Computed values

HfTaCSb [P6_3mc]
functional: BEEF-vdW
calculated energy band gap: 0.00 eV

CaPdAuGa [R3m]
functional: PET-OMAD-S (machine-learned potential)
polycrystalline shear modulus in the Voigt-Reuss-Hill approximation: 24.53 GPa
Hill Young's modulus EH: 64.36 GPa
elastic constant C11: 128.0 GPa
elastic constant C12: 70.37 GPa
elastic constant C13: 29.54 GPa
elastic constant C33: 58.93 GPa

dolomite CaMgC2O6 [R-3], +0.5% uniaxial strain along [0001]
functional: r2SCAN
remark: without LO-TO splitting
ω_max(Γ): 1454 cm⁻¹
observed: unstrained CaMgC2O6 (R-3): highest zone-centre phonon 1441 cm⁻¹ (295 K, Raman)

RbCN [Pmmn]
functional: HSE06
unit-cell edge length a: 4.503 Å
b: 6.507 Å
lattice parameter c: 5.500 Å
calculated density: 2.298 g/cm^3
average nearest-neighbor distance: 1.787 Å
average distance d_avg from Rb to the 8 nearest atoms: 3.216 Å
observed: RbCN (cubic, Fm-3m): density 2.32 g/cm³

MgAuGaSe3 [Cm], on the lattice of MgAgGaSe3
functional: r2SCAN
calculated minimum direct band gap: 0.249 eV

Cs2GeCl2Br2 [I4/mmm]
functional: rSCAN
remark: doubtful: it includes the strain energy of another functional's geometry
formation energy per atom: -1.63 eV per atom

3C-SiC [F-43m], (111) biaxial strain, ε = +3%
functional: GFN1-xTB (tight binding)
atomic volume: 11.8 Å^3/atom
observed: unstrained SiC (F-43m): volume 10.35 Å³/atom (diffraction)

Li3CuCl4 [R3m]
functional: HSE06
calculated energy band gap: 3.66 eV